Simulation summary

r2SCAN+U+rVV10 run on WF5 (C2/c) finished: highest phonon frequency ω_max = 740 cm⁻¹, phonon band center = 292 cm⁻¹, Debye temperature from the first moment of the phonon density of states = 559 K, largest gap in the phonon spectrum = 40 cm⁻¹, zero-point vibrational energy (ZPVE) = 54.2 meV/atom, specific heat capacity at constant volume cV (T = 298 K) = 0.437 J g⁻¹ K⁻¹
DFT (r2SCAN) run on Fe2Si2Zr (No. 139), Si 2p core-level photoemission, reference: silicon, in space group 227 finished: binding energy with respect to EF = 98.68 eV, core-electron binding energy shift (ΔCEBE) = -0.11 eV, initial-state contribution to the core-level shift = 0.12 eV, relaxation contribution to the binding energy shift = -0.22 eV
r2SCAN+rVV10 and r2SCAN run on ordered Sn0.5Ge0.5Te (No. 160) finished: largest squared electromechanical coupling factor for thickness-shear vibration = 22.5 %, maximum e31,f = 1.19 C/m², maximum harvesting FOM (e31,f)²/(ε_0ε_r) = 5.1 GPa
r2SCAN+U run on B2O4V (No. 15), at a temperature of 300 K finished: cutoff frequency for 50% of the phonon heat transport in 100 nm grains = 184 cm⁻¹, cutoff frequency for 90% of the phonon heat transport in 100 nm grains = 429 cm⁻¹
r2SCAN+U and HSE06 run on CrF6Rb2 (No. 225) finished: high-frequency dielectric constant ε∞ = 2.11, lattice contribution to the permittivity ε_latt = 3.08, index of refraction (n) = 1.45, double refraction = 0.000, reflectance R (hν < Eg) = 0.034, electronic polarisability = 9.86 Å³ per formula unit
r2SCAN + spin-orbit coupling run on Ba2ClF7Zn2 (No. 11), electrons in the conduction band finished: maximum power factor divided by relaxation time at 300 K = 3.1 ×10¹⁰ W/(m K² s), maximum power factor divided by relaxation time at 600 K = 8.5 ×10¹⁰ W/(m K² s), maximum power factor divided by relaxation time at 900 K = 15 ×10¹⁰ W/(m K² s)
r2SCAN + spin-orbit coupling run on ordered BaTe0.2S0.8 (No. 12), electrons in the conduction band finished: Seebeck coefficient at 900 K and a carrier concentration of 1e+18 cm⁻³ = -643 uV/K, Seebeck coefficient at 900 K and a carrier concentration of 1e+19 cm⁻³ = -445 uV/K, Seebeck coefficient at 900 K and a carrier concentration of 1e+20 cm⁻³ = -251 uV/K, Seebeck coefficient at 900 K and a carrier concentration of 1e+21 cm⁻³ = -82 uV/K
DFT (r2SCAN) run on ordered Ge0.5Si0.5 (No. 187) (remark: without LO-TO splitting) finished: highest phonon wavenumber at q = 0 (without LO–TO splitting) = 470 cm⁻¹; vs expt.: Ge0.5Si0.5 (diamond-type random alloy, Fd-3m): highest zone-centre phonon = 490 cm⁻¹ (film, 300 K, Raman scattering)
DFT (r2SCAN) run on Mg2SnGeP4 (I-4) finished: Fröhlich effective mass for holes = 0.50 m₀, Frohlich mass (electron) = 0.48 m₀
HSE06 + spin-orbit coupling run on Li3AuS2 (Ibam), holes finished: Seebeck coefficient at 600 K and a carrier concentration of 1e+18 cm⁻³ = 563 uV/K, Seebeck coefficient at 600 K and a carrier concentration of 1e+19 cm⁻³ = 368 uV/K, Seebeck coefficient at 600 K and a carrier concentration of 1e+20 cm⁻³ = 198 uV/K, Seebeck coefficient at 600 K and a carrier concentration of 1e+21 cm⁻³ = 73 uV/K
DFT (r2SCAN) run on ScB2C2 (Pbam) finished: Sc RMS displacement per axis at 298 K = 0.060 angstrom, B RMS displacement per axis at 298 K = 0.060 angstrom, C RMS displacement per axis at 298 K = 0.060 angstrom
HSE06 + spin-orbit coupling run on MgCdTe2 (R3m), holes finished: Seebeck coefficient at 600 K and a carrier concentration of 1e+18 cm⁻³ = 574 uV/K, Seebeck coefficient at 600 K and a carrier concentration of 1e+19 cm⁻³ = 379 uV/K, Seebeck coefficient at 600 K and a carrier concentration of 1e+20 cm⁻³ = 201 uV/K, Seebeck coefficient at 600 K and a carrier concentration of 1e+21 cm⁻³ = 65 uV/K